cubic hafnium oxide, at 9 GPa | MS2 | volume per atom 10.4 Å³ per atom [measured: HfO2 (Fm-3m) at ambient pressure: volume 11.15 Å³/atom (diffraction)]